{"compound": "Cs2Mg2AsSb", "space_group": "P4mm", "method": "PBEsol", "atomic volume [Å³/atom]": 33}
{"compound": "Sc₆IrRuPt₄ intermetallic", "space_group": "C2/m, monoclinic", "method": "PET-OMAD-S (machine-learned potential)", "atomic volume [Å³/atom]": 17}
{"compound": "L12 TiIr₃", "space_group": "Pm3̄m, cubic", "observed": "volume 14.36 Å³/atom (diffraction)", "method": "vdW-DF3-opt1", "atomic volume [Å³/atom]": 14}
{"compound": "TaNb₂W₃ intermetallic", "space_group": "P4/mmm, tetragonal", "method": "AM05", "atomic volume [Å³/atom]": 16}
{"compound": "Ba₂RuRhGe₂ (barium ruthenium rhodium germanide)", "space_group": "P4̄m2, tetragonal", "system": "uniaxially strained by +0.5% along [100]", "method": "HSE06", "atomic volume [Å³/atom]": 29}
{"compound": "rutile SnO₂", "space_group": "P4₂/mnm, tetragonal", "system": "under biaxial strain of +2.4% in the (110) plane", "observed": "unstrained SnO2 (P42/mnm): volume 11.91 Å³/atom (diffraction)", "method": "rigid-ion Morse (force field)", "atomic volume [Å³/atom]": 12}
{"compound": "MgZnO2", "space_group": "I41/amd", "method": "OFR2", "atomic volume [Å³/atom]": 9}
{"compound": "TaRhCoZn intermetallic", "space_group": "I4̄m2, tetragonal", "system": "pressurized to 10 GPa", "method": "r2SCAN-L", "atomic volume [Å³/atom]": 13}
{"compound": "MgSnHg₂S₄ (magnesium tin mercury sulfide)", "space_group": "I4̄2m, tetragonal", "method": "PET-OMAD-S (machine-learned potential)", "atomic volume [Å³/atom]": 26}
{"compound": "ScZrIr₂ intermetallic", "space_group": "Fm3̄m, cubic", "method": "PBEsol", "atomic volume [Å³/atom]": 17}
{"compound": "La₆Cu₃Ni intermetallic", "space_group": "Amm2, orthorhombic", "method": "HSE06", "atomic volume [Å³/atom]": 27}
{"compound": "B1 HfN", "system": "uniaxially strained by +1.2% along [111]", "observed": "unstrained HfN (Fm-3m): volume 11.53 Å³/atom (diffraction)", "method": "PET-MAD-S 1.6 (machine-learned potential)", "atomic volume [Å³/atom]": 12}
{"compound": "AgIn intermetallic", "space_group": "P4/nmm, tetragonal", "method": "PBEsol", "atomic volume [Å³/atom]": 20}
{"compound": "ordered Sn₀.₂₅Si₀.₁₂₅Ge₀.₆₂₅", "space_group": "Cm, monoclinic", "method": "GFN1-xTB (tight binding)", "atomic volume [Å³/atom]": 26}
{"compound": "Sc₂In₂C (scandium indium carbide)", "space_group": "R3̄m, rhombohedral", "method": "r2SCAN+rVV10", "atomic volume [Å³/atom]": 20}
{"compound": "LaScCu2O4", "space_group": "P-3m1", "method": "r2SCAN", "atomic volume [Å³/atom]": 16}
{"compound": "MgCd₃Hg₂Te₆ (magnesium cadmium mercury telluride)", "space_group": "P3m1, trigonal", "system": "uniaxially strained by +1.2% along [11̄00]", "method": "PBEsol", "atomic volume [Å³/atom]": 34}
{"compound": "Cu₄Ni₂Sn₃Sb₃ (copper nickel tin antimonide)", "space_group": "R32, rhombohedral", "system": "under biaxial strain of +3% in the (112̄0) plane", "method": "PET-OMat-S (machine-learned potential)", "atomic volume [Å³/atom]": 19}
{"compound": "ordered Sr₀.₅Ca₀.₅BiF₅", "space_group": "C2, monoclinic", "method": "PBEsol", "atomic volume [Å³/atom]": 14}
{"compound": "Au2CdSnSeTe3", "space_group": "Cm", "method": "AM05", "atomic volume [Å³/atom]": 31}
{"compound": "Pd2CuAl", "space_group": "I4/mmm", "method": "LDA", "atomic volume [Å³/atom]": 13}
{"compound": "δ′-NbN", "system": "under biaxial strain of -0.5% in the (112̄0) plane", "observed": "unstrained NbN (P63/mmc): volume 10.55 Å³/atom (diffraction)", "method": "mBEEF", "atomic volume [Å³/atom]": 10}
{"compound": "modderite (CoAs)", "observed": "volume 13.52 Å³/atom (diffraction)", "method": "HISS+SOC", "atomic volume [Å³/atom]": 13}
{"compound": "As6 Hf4 Pb1 Si1", "space_group": "I4̄2m, tetragonal", "method": "rMS-RPBEl", "atomic volume [Å³/atom]": 19}